DFT results

Zn3NiIr2Ti3 (P-62m), in the unit cell of Ti3Ir2NiAl3
functional: PBEsol
remark: doubtful: the average over energy may be far from the value at the Fermi level itself, and can even change the other way
density of states within about 0.2 eV of the Fermi level: 0.731 states/eV per atom

α-Ti (P63/mmc), -2.4% uniaxial strain along [1-100]
functional: vdW-DF3-opt2
density of states within about 0.2 eV of the Fermi level: 1.162 states/eV per atom
mean Fermi velocity: 2.658 10⁵ m/s
energy relative to the unstrained cell: 4.669 meV/atom
uniaxial stress, positive in tension: -3.242 GPa

ZnIr2V (P4/mmm), under biaxial strain of +2% in the (001) plane, other dimensions fixed
functional: PBEsol
density of states within about 0.2 eV of the Fermi level: 0.776 states/eV per atom
mean Fermi velocity: 4.826 10⁵ m/s
energy relative to the unstrained cell: 17.98 meV/atom
mean in-plane stress, positive in tension: 10.17 GPa

NaHgSb (P4/nmm)
functional: LDA
density of states within about 0.2 eV of the Fermi level: 0.269 states/eV per atom

PtMgZnSb (F-43m)
functional: N12-SX
density of states within about 0.2 eV of the Fermi level: 0.403 states/eV per atom
mean Fermi velocity: 9.392 10⁵ m/s

ZnPdLa2As2O2 (P-4m2), under biaxial strain of +2.4% in the (110) plane, other dimensions fixed
functional: r2SCAN
density of states within about 0.2 eV of the Fermi level: 0.458 states/eV per atom
energy relative to the unstrained cell: 11.41 meV/atom
mean in-plane stress, positive in tension: 3.841 GPa

MgScAuCu (F-43m), on the lattice of MgScIrCu
functional: HSE06
density of states within about 0.2 eV of the Fermi level: 0.435 states/eV per atom
mean Fermi velocity: 7.320 10⁵ m/s

RuSi (Pnma), in the unit cell of PtSi
functional: HISS
density of states within about 0.2 eV of the Fermi level: 0.430 states/eV per atom

Pt2AgAu (P2/m)
functional: SOGGA
density of states within about 0.2 eV of the Fermi level: 0.499 states/eV per atom
mean Fermi velocity: 6.146 10⁵ m/s

Fe3MnB2 (Fmm2)
functional: PBEsol
density of states within about 0.2 eV of the Fermi level: 0.994 states/eV per atom
spin polarisation near the Fermi level: 9.77 %
shear modulus (Hill average): 164.9 GPa
Young's modulus (Hill average): 400.4 GPa
largest spin moment on one atom: 1.631 μB
Poisson's ratio (Hill average): 0.214

ZnPt2ScLa (I-4m2), under biaxial strain of +3% in the (001) plane, other dimensions fixed
functional: rMS-RPBEl
density of states within about 0.2 eV of the Fermi level: 0.733 states/eV per atom
energy relative to the unstrained cell: 22.15 meV/atom
mean in-plane stress, positive in tension: 5.402 GPa

BiRu2Mn (Fm-3m)
functional: OFR2
density of states within about 0.2 eV of the Fermi level: 0.730 states/eV per atom
mean Fermi velocity: 2.821 10⁵ m/s
spin polarisation near the Fermi level: 90.99 %
largest spin moment on one atom: 3.612 μB

Mn4S3Te (Cm)
functional: vdW-DF-cx
remark: not the ground state
density of states within about 0.2 eV of the Fermi level: 0.610 states/eV per atom
spin polarisation near the Fermi level: -59.05 %
largest spin moment on one atom: 4.657 μB

AlCuNi2 (I4/mmm), biaxially strained by +1% in the (001) plane
functional: PBEsol
density of states within about 0.2 eV of the Fermi level: 0.317 states/eV per atom
mean Fermi velocity: 6.874 10⁵ m/s

cubic FeCaO3, in the unit cell of SrFeO3
functional: PBEsol+SOC
density of states within about 0.2 eV of the Fermi level: 0.230 states/eV per atom
largest spin moment on one atom: 2.863 μB
largest orbital moment on one atom, in size: 0.024 μB
measured: FeCaO3 (Pnma): ordered moment = 3.5 μB (for Fe, the larger of two Fe moments, in a spiral model, at 15 K, by neutron diffraction, on a powder)

Zn2CuPd (P4/mmm)
functional: r2SCAN
density of states within about 0.2 eV of the Fermi level: 0.327 states/eV per atom
mean Fermi velocity: 9.272 10⁵ m/s

SiC (P63/mmc)
functional: PBEsol
density of states within about 0.2 eV of the Fermi level: 0.125 states/eV per atom
energy relative to the P63mc structure: 707.3 meV/atom

SnIn (P4/mmm), under uniaxial strain of +2% in the [100] direction, other dimensions fixed
functional: r2SCAN
density of states within about 0.2 eV of the Fermi level: 0.496 states/eV per atom
mean Fermi velocity: 11.74 10⁵ m/s
uniaxial stress, positive in tension: 1.590 GPa

Pd7V (I4/mmm), +2% [110] uniaxial strain
functional: HSE06
density of states within about 0.2 eV of the Fermi level: 0.424 states/eV per atom
energy relative to the unstrained cell: 3.242 meV/atom
uniaxial stress, positive in tension: 3.347 GPa

Ba2Zn2SiSn (P-6m2)
functional: HSE06
density of states within about 0.2 eV of the Fermi level: 0.226 states/eV per atom

RuY2Si (Amm2)
functional: r2SCAN+rVV10
density of states within about 0.2 eV of the Fermi level: 0.533 states/eV per atom
mean Fermi velocity: 3.492 10⁵ m/s

FeCr3Mo2 (R-3m), +3% [11-20] uniaxial strain
functional: OFR2
density of states within about 0.2 eV of the Fermi level: 1.454 states/eV per atom
energy relative to the unstrained cell: 8.892 meV/atom
uniaxial stress, positive in tension: 7.599 GPa

Cu3Au2Ba (P6/mmm)
functional: PBEsol
density of states within about 0.2 eV of the Fermi level: 0.407 states/eV per atom
shear modulus (Hill average): 33.27 GPa
Young's modulus (Hill average): 89.38 GPa
elastic constant C11: 124.0 GPa
elastic constant C12: 65.12 GPa
elastic constant C13: 79.65 GPa

RuWNbTi (Pmmm)
functional: PBEsol
density of states within about 0.2 eV of the Fermi level: 0.579 states/eV per atom
mean Fermi velocity: 4.814 10⁵ m/s
shear modulus (Hill average): 101.1 GPa
Young's modulus (Hill average): 265.6 GPa
Drude plasma energy (mean over directions): 5.840 eV
resistivity times mean free path, ρλ (mean over directions): 9.593 10⁻¹⁶ Ω m²

PdGeSe4 (P2/m)
functional: rVV10
density of states within about 0.2 eV of the Fermi level: 0.322 states/eV per atom

InNb3 (Pm-3n), under an applied pressure of 3 GPa
functional: MS0
density of states within about 0.2 eV of the Fermi level: 1.408 states/eV per atom

Pd2ZrLaGe2 (P-3m1)
functional: optPBE-vdW
density of states within about 0.2 eV of the Fermi level: 0.555 states/eV per atom

PdNb5 (Cmmm)
functional: r2SCAN
density of states within about 0.2 eV of the Fermi level: 0.826 states/eV per atom

Al3Rh2Ti (P4/mmm)
functional: PBEsol
density of states within about 0.2 eV of the Fermi level: 0.411 states/eV per atom
shear modulus (Hill average): 90.83 GPa
Young's modulus (Hill average): 230.4 GPa
elastic constant C11: 293.6 GPa
elastic constant C12: 92.53 GPa
elastic constant C13: 131.2 GPa

PtMo2Ti (P42/mmc)
functional: r2SCAN
density of states within about 0.2 eV of the Fermi level: 1.176 states/eV per atom

Mg2Zr3 (R-3m)
functional: LDA
density of states within about 0.2 eV of the Fermi level: 1.387 states/eV per atom

GaPt2Y3 (P4/mmm)
functional: r2SCAN
density of states within about 0.2 eV of the Fermi level: 0.537 states/eV per atom